Computed values

| Crystal | Space group | Case | Method | Remark | Result | expt. |
|---|---|---|---|---|---|---|
| monoclinic CdBi2O6 | #12 | - | DFT (r2SCAN) | - | mass density 8.900 g cm⁻³; mean NN distance 2.141 Å; a-axis length 12.73 Å; b 3.518 Å; length of lattice vector c 5.686 Å; angle between the a and c axes of the conventional cell 113.4 degrees | - |
| trigonal Zr2TiS2Se4 | #156 | - | r²SCAN+D3(BJ) | - | mass density 4.813 g cm⁻³; mean NN distance 2.602 Å; a-axis length 3.672 Å; length of lattice vector c 18.03 Å; average Zr-site bond length (6 nearest neighbors) 2.615 Å | - |
| Sr2PdLi | P4/mmm | - | DFT (r2SCAN) | - | mass density 3.860 g cm⁻³; mean NN distance 3.344 Å; a-axis length 3.840 Å; length of lattice vector c 8.418 Å; average Li-site bond length (14 nearest neighbors) 3.783 Å | - |
| rhombohedral ZnCuHf2O6 | #146 | - | DFT (r2SCAN) | - | mass density 8.472 g cm⁻³; a-axis length 5.319 Å | - |
| tetragonal Ta8Ru3In | #123 | - | DFT (r2SCAN) | - | mass density 15.05 g cm⁻³; mean NN distance 2.785 Å; a-axis length 3.209 Å; length of lattice vector c 19.99 Å; average In-site bond length (8 nearest neighbors) 2.976 Å | - |
| monoclinic Lu2NiZnO6 | #12 | - | DFT (PBEsol) | - | mass density 9.033 g cm⁻³; mean NN distance 1.941 Å; a-axis length 9.144 Å; b 5.194 Å; length of lattice vector c 5.263 Å; angle between the a and c axes of the conventional cell 123.0 degrees | - |
| monoclinic RbTe3 | #12 | - | DFT (PBEsol) | - | mass density 4.387 g cm⁻³; mean NN distance 3.043 Å; a-axis length 17.86 Å; b 5.784 Å; length of lattice vector c 6.970 Å; angle between the a and c axes of the conventional cell 100.0 degrees | - |
| orthorhombic Mn2Fe3Zn3 | #47 | - | DFT (r2SCAN) | - | mass density 7.619 g cm⁻³; mean NN distance 2.582 Å; a-axis length 3.563 Å; b 3.736 Å; length of lattice vector c 7.754 Å; average Zn-site bond length (12 nearest neighbors) 2.638 Å | - |
| La4Pb2O | I4/mmm | - | DFT (r2SCAN) | - | mass density 7.699 g cm⁻³; mean NN distance 2.893 Å; a-axis length 4.863 Å; length of lattice vector c 17.98 Å; average Pb-site bond length (9 nearest neighbors) 3.478 Å | - |
| orthorhombic Mn4Ni3Al | #71 | - | DFT (PBEsol) | doubtful | mass density 7.918 g cm⁻³; mean NN distance 2.439 Å; a-axis length 3.518 Å; b 3.591 Å; length of lattice vector c 14.04 Å; average Ni-site bond length (14 nearest neighbors) 2.651 Å | - |
| trigonal HfWSe4 | #164 | - | r²SCAN+rVV10 | - | mass density 8.258 g cm⁻³; mean NN distance 2.603 Å; a-axis length 3.571 Å; length of lattice vector c 24.69 Å; average W-site bond length (6 nearest neighbors) 2.575 Å | - |
| half-Heusler MgCuSb | - | +1.5% biaxial strain parallel to (001) | DFT (r2SCAN) | - | mass density 5.784 g cm⁻³; mean NN distance 2.694 Å; minimum first-shell distance around Sb 2.694 Å; largest Sb–ligand distance in the first coordination shell 2.694 Å; lattice strain perpendicular to the (001) planes -1.320 % | - |
| ZrPd2PtSi4 | Pm | - | DFT (r2SCAN) | - | mass density 8.056 g cm⁻³; mean NN distance 2.467 Å; a-axis length 5.731 Å; b 3.745 Å; length of lattice vector c 5.976 Å; angle between the a and c axes of the conventional cell 100.7 degrees | - |
| trigonal TiW2S8 | #164 | - | r²SCAN+D3(BJ) | - | mass density 4.233 g cm⁻³; mean NN distance 2.194 Å; a-axis length 7.062 Å; length of lattice vector c 6.104 Å; average Ti-site bond length (6 nearest neighbors) 2.403 Å | - |
| triclinic ordered MgSiSb0.5P0.5As | #1 | - | hybrid DFT (HSE06) | - | mass density 3.512 g cm⁻³; mean NN distance 2.412 Å; a-axis length 5.984 Å; b 5.987 Å; length of lattice vector c 10.76 Å; average Si-site bond length (4 nearest neighbors) 2.384 Å | - |
| monoclinic Ta2As2P | #8 | - | DFT (r2SCAN) | - | mass density 9.825 g cm⁻³; mean NN distance 2.462 Å; a-axis length 18.57 Å; b 3.462 Å; length of lattice vector c 6.027 Å; angle between the a and c axes of the conventional cell 108.8 degrees | - |
| Ga7P5As2 | I-4m2 | - | DFT (r2SCAN) | - | mass density 4.496 g cm⁻³; mean NN distance 2.378 Å; a-axis length 3.896 Å; length of lattice vector c 38.58 Å; average Ga-site bond length (4 nearest neighbors) 2.386 Å | - |
| trigonal HfMo2Si3C6 | #156 | - | DFT (r2SCAN) | - | mass density 6.035 g cm⁻³; mean NN distance 1.948 Å; a-axis length 3.181 Å; length of lattice vector c 16.53 Å; average Hf-site bond length (4 nearest neighbors) 2.111 Å | - |
| tetragonal Li3CrO8 | #121 | - | DFT (PBEsol) | - | mass density 2.875 g cm⁻³; mean NN distance 1.632 Å; a-axis length 5.465 Å; length of lattice vector c 7.768 Å; mean distance between the Li site and its first-shell neighbors 2.495 Å | - |
| hexagonal Hf6GeAs2 | #189 | P-62m configuration, 42% heteroatomic pairs | DFT (r2SCAN) | - | mass density 12.51 g cm⁻³; mean NN distance 2.751 Å; a-axis length 7.231 Å; length of lattice vector c 7.583 Å | - |
| monoclinic Hf3Si3N8 | #5 | - | hybrid DFT (HSE06) | - | mass density 7.535 g cm⁻³; mean NN distance 1.791 Å; a-axis length 9.259 Å; b 7.320 Å; length of lattice vector c 6.574 Å; angle between the a and c axes of the conventional cell 133.6 degrees | - |
| TaW2N3 | R32 | - | DFT (r2SCAN) | - | mass density 15.76 g cm⁻³; mean NN distance 2.199 Å; a-axis length 4.999 Å; length of lattice vector c 8.626 Å; average W-site bond length (6 nearest neighbors) 2.201 Å | - |
| pyrite-type PbO2 | Pa-3 | -1% biaxial strain in the (001) plane | DFT (r2SCAN) | - | mass density 10.31 g cm⁻³; mean NN distance 2.178 Å; minimum first-shell distance around Pb 2.178 Å; largest Pb–ligand distance in the first coordination shell 2.203 Å; lattice strain perpendicular to the (001) planes 1.093 % | unstrained PbO2 (P42/mnm): density = 9.3 g/cm³ |
| orthorhombic ordered GaP0.5Sb0.5 | #26 | - | hybrid DFT (HSE06) | - | mass density 4.990 g cm⁻³; mean NN distance 2.443 Å; a-axis length 4.080 Å; b 7.083 Å; length of lattice vector c 6.729 Å; average Ga-site bond length (4 nearest neighbors) 2.513 Å | - |
| IrGe | Pnma | - | DFT (r2SCAN) | - | mass density 14.03 g cm⁻³; mean NN distance 2.482 Å; a-axis length 5.573 Å; b 3.584 Å; length of lattice vector c 6.280 Å; average Ir-site bond length (6 nearest neighbors) 2.536 Å | a = 5.6, b = 3.494, c = 6.287 Å (295 K, powder X-ray diffraction, on the paper's own axes) |
| cubic EuMg5 | #216 | - | DFT (PBEsol) | - | mass density 2.953 g cm⁻³; mean NN distance 3.180 Å; a-axis length 8.505 Å; minimum nearest-neighbour distance for Mg 3.006 Å | EuMg5 (P63/mmc): density = 2.7 g/cm³ (X-ray density, X-ray diffraction) |
| monoclinic Ag2CdGeS3Se | #8 | - | hybrid DFT (HSE06) | - | mass density 4.972 g cm⁻³; mean NN distance 2.373 Å; a-axis length 8.098 Å; b 7.987 Å; length of lattice vector c 7.170 Å; angle between the a and c axes of the conventional cell 124.0 degrees | - |
| orthorhombic NbMo6Cr | #65 | - | DFT (r2SCAN) | - | mass density 9.697 g cm⁻³; mean NN distance 2.695 Å; a-axis length 6.276 Å; b 8.866 Å; length of lattice vector c 4.435 Å; average Nb-site bond length (8 nearest neighbors) 2.727 Å | - |
| Hf4RuAlC2 | P-6m2 | - | DFT (r2SCAN) | - | mass density 11.40 g cm⁻³; mean NN distance 2.414 Å; a-axis length 3.224 Å; average Hf-site bond length (3 nearest neighbors) 2.274 Å | - |
| tetragonal Y2MnNi4Sb3 | #115 | - | DFT (PBEsol) | - | mass density 7.844 g cm⁻³; mean NN distance 2.591 Å; a-axis length 4.133 Å; length of lattice vector c 10.32 Å; mean distance between the Sb site and its first-shell neighbors 2.474 Å | - |
| trigonal Nb2Ti3V4 | #164 | - | DFT (r2SCAN) | - | mass density 6.306 g cm⁻³; mean NN distance 2.379 Å; a-axis length 4.659 Å; length of lattice vector c 7.469 Å; average V-site bond length (8 nearest neighbors) 2.718 Å | - |
| monoclinic Hf3PtS6Se2 | #12 | - | r²SCAN+rVV10 | - | mass density 6.797 g cm⁻³; mean NN distance 2.503 Å; a-axis length 24.13 Å; b 3.638 Å; length of lattice vector c 6.206 Å; angle between the a and c axes of the conventional cell 104.2 degrees | - |